Calculated properties

Within DFT-PBE, ZrTaCo6Al4 [Pmm2] is found to have a formation energy from the elements of -0.46 eV atom⁻¹.

VGa2 [P6422] was studied in DFT-PBEsol, where its formation energy from the elements equals -0.07 eV atom⁻¹.

2H epsilon-GaSe was studied in DFT (r2SCAN) (remark: doubtful: it includes the strain energy of another functional's geometry), where its formation energy from the elements equals -0.69 eV atom⁻¹. Measurements on it find a formation enthalpy of -159 kJ/mol, or -0.824 eV/atom (298 K).

Within DFT (r2SCAN), ZrVSi2 [P21/m] (remark: doubtful: it includes the strain energy of another functional's geometry) is found to have a formation energy from the elements of -0.59 eV atom⁻¹.

Within DFT (r2SCAN), NaCaAsO4 [Pnma] (remark: doubtful: it includes the strain energy of another functional's geometry) is found to have a formation energy from the elements of -2.29 eV atom⁻¹.

La2CoNiTe6 [R-3] was studied in MACE-MPA-0 (machine-learned potential), where its formation energy from the elements equals -0.79 eV atom⁻¹.

Ga4B2N3Sb3 [Cm] was studied in MS2 (remark: doubtful: it includes the strain energy of another functional's geometry), where its formation energy from the elements equals 0.08 eV atom⁻¹.

Within DFT-PBEsol, Ca3HfZr2O9 [Cmmm] is found to have a formation energy from the elements of -3.23 eV atom⁻¹.

Within SevenNet-0 (machine-learned potential), PtAgCuAl [F-43m] is found to have a formation energy from the elements of -0.34 eV atom⁻¹.

Within DFT-PBEsol, HfTi2N3 [I4/mmm] is found to have a formation energy from the elements of -1.94 eV atom⁻¹.

ordered Cs0.5Rb0.5BaCl3 [P4/mmm] was studied in DFT-PBE, where its formation energy from the elements equals -2.30 eV atom⁻¹.

Within DFT-PBE, MnLi2Sn [Fm-3m] is found to have a formation energy from the elements of -0.04 eV atom⁻¹.